First-principles data

Within DFT-r2SCAN, Mo3S5Se in Cm is found to have a DOS within ~0.2 eV of EF of 0.411 states/eV per atom.
Within r2SCAN+SOC, chalcopyrite AlAgTe2 ([110] axis strained uniaxially by +1.6%) is found to have an E_strain of 1.126 meV/atom and an applied uniaxial stress (σ > 0 for tension) of 0.732 GPa.
As measured, unstrained In2O3 (R-3c) has a volume of 12.61 Å³/atom (diffraction). In2O3 in C2/m ([100] axis strained uniaxially by +3%) was studied in r2SCAN+D4, where its volume equals 12 Å3/atom.
L21 GaNi2Zr was studied in DFT-r2SCAN, where its formation enthalpy equals -0.5 eV per atom.
K3TeO4Cl in P-43m was studied in DD-r2SCANH, where its calculated Eg equals 7.4 eV.
Within DFT-PBEsol, VAlSr2O6 in Fm-3m is found to have a static relative permittivity of 39.
When unstrained RuSrO3 (orthorhombic distorted perovskite (GdFeO3 type), Pnma) is measured, the saturation moment per atom is 0.28 μB (high-field magnetization). tetragonal RuSrO3 in I4/mcm ([001] axis strained uniaxially by -1%) was studied in DFT-HSE06, where its net magnetic moment μ equals 0.4 μB/atom.
PtCoSi4 in P4/mmm (pressurized to 6 GPa) was studied in DFT (LDA), where its volume equals 13 Å3/atom.
Within DFT-PBEsol, BaC2N2Se2 in C2/c is found to have a bulk elastic modulus of 19 GPa.
Within DFT-HSE06, Li2GeSe2Te in Imm2 ((001) in-plane biaxial strain of -1.5%) is found to have a calculated direct gap Eg,dir of 2.150 eV.
BeCsAs in P4/nmm was studied in WC (remark: without LO-TO splitting), where its maximum zone-center phonon frequency (no LO-TO splitting) equals 492 cm^-1.
VTaSc6O2 in Fm-3m was studied in DFT-r2SCAN, where its net magnetic moment μ equals 0.3 μB/atom.
Within DFT-r2SCAN, MgBa2SeO6 in Fm-3m is found to have a lowest Γ-point phonon frequency excluding acoustic modes (imaginary reported as negative) of 138.8 cm^-1, an orientation-averaged phonon thermal conductivity at 300 K of 8.450 W/(m K) and an average κL at 300 K (isotopically pure) of 8.534 W/(m K).
Within PET-OMat-S (machine-learned potential), ScGa2Al2N5 in R3m (+0.5% biaxial strain in the (0001) plane) is found to have a volume of 12 Å3/atom.
In experiments on LiO (P63/mmc), the optical gap is 3.0 eV (powder, 295 K, UV/Vis diffuse reflectance). LiO in P4_2/mnm was studied in DFT-HSE06, where its calculated Eg equals 5.5 eV.
Within N12, TiSiO4 in Cmmm is found to have a bulk elastic modulus of 266 GPa.
KNa2POS3 in Cm (at 0.5 GPa) was studied in DFT-PBEsol (remark: without LO-TO splitting), where its maximum zone-center phonon frequency (no LO-TO splitting) equals 1001 cm^-1.
CoW2Mo in Ama2 was studied in HSE12s, where its net magnetic moment μ equals 0.7 μB/atom.
Within r2SCAN+rVV10, La2BiSb in P4/mmm is found to have a volume of 36 Å3/atom.
BeZnSe2 in Pmc21 was studied in DFT (LDA), where its formation enthalpy equals -0.7 eV per atom.
Within DFT-HSE06, InCd2PN4 in Pmn2_1 is found to have a formation enthalpy of -0.1 eV per atom.
Within DFT-HSE06, La2PtGa in P4/mmm (remark: doubtful: it includes the strain energy of another functional's geometry) is found to have a formation enthalpy of -0.9 eV per atom.
ordered In0.5Al0.5P0.25Sb0.75 in R3m was studied in DFT-HSE06, where its formation enthalpy equals -0.2 eV per atom.
Within DFT-PBEsol, Co4HfNbSi4 in Cmmm (+2.4% uniaxial strain along [100], other dimensions held) is found to have a DOS within ~0.2 eV of EF of 0.522 states/eV per atom, an E_strain of 8.559 meV/atom and an applied uniaxial stress (σ > 0 for tension) of 8.551 GPa.